formula & space group & system & theory & result & observed \\
\hline
monoclinic aluminum niobate & - & - & AFQMC on cohesion (with the RPA's size correction) & cohesive energy by AFQMC 6.61 eV per atom & - \\
Ca$_{2}$SiO$_{4}$ (dicalcium silicate) & P$\bar{3}$m1 & - & HSE06 & calculated band gap 5.11 eV & - \\
ordered Sr$_{0.5}$Ca$_{0.5}$O & R$\bar{3}$m & NM calculation & r2SCAN+rVV10 & formation energy -3.13 eV per atom & - \\
Li2ZnGeO4 & Pc & - & HSE06 & calculated band gap 5.09 eV & - \\
Br$_{5}$LaTl$_{2}$(1 0 0) surface & Pnma & - & r2SCAN & surface energy 0.16 J/m² & - \\
Sr$_{3}$(BO$_{3}$)$_{2}$ (strontium orthoborate) & R$\bar{3}$c & - & r2SCAN & volume 13.5 Å³ per atom & volume 13.48 Å³/atom (diffraction) \\
Nb$_{4}$Si$_{5}$V$_{2}$ & Ibam & - & r2SCAN+DMFT at 600 K with a fixed double counting, paramagnetic & paramagnet's gap by DMFT 0.0 eV; mass enhancement by DMFT 1.14; electronic heat capacity coefficient γ by DMFT, per formula unit 16.8 mJ/(mol K²); largest instantaneous local moment along one axis by DMFT 1.80 μB; paramagnet's largest lasting local moment along one axis by DMFT 0.15 μB & - \\
ordered AuI$_{1.5}$Br$_{0.5}$ & P$\bar{1}$ & - & r2SCAN+rVV10 & formation energy -0.04 eV per atom & - \\
orthorhombic CoMnSi & Pnma & - & the RPA on formation and cohesion (on r2SCAN's orbitals) & cohesive energy by the RPA 4.12 eV per atom & - \\
Ag$_{2}$GePbS$_{4}$ & Ama2 & - & HSE06 & calculated least direct gap 2.34 eV & band gap 1.68 eV (orthorhombic) \\
AgGaS$_{3}$Zn & Cm & - & r2SCAN+rVV10 & shear modulus 25 GPa; Young's modulus 68 GPa & - \\
CaO$_{6}$V$_{4}$ & Cmcm & - & HSE06 & volume 10.4 Å³ per atom & - \\
CuPdTi$_{4}$ & Cmmm & - & r2SCAN & formation energy -0.28 eV per atom & - \\
Bi$_{12}$O$_{20}$Sn & I23 & - & derived from G0W0 from HSE06 & widening of HSE06's gap by G0W0 0.53 eV & - \\
NbTi$_{2}$Zn(0 0 1) surface & P4/mmm & - & r2SCAN & work function 4.06 eV & - \\
wolframite-type scandium tantalate & P2/c & - & G0W0 with the Bethe-Salpeter equation (from r2SCAN) & calculated optical gap by G0W0 and the Bethe-Salpeter equation 5.57 eV; energy of the lowest direct exciton by G0W0 and the Bethe-Salpeter equation 5.57 eV; calculated binding energy of the exciton that the optical gap counts 0.78 eV & - \\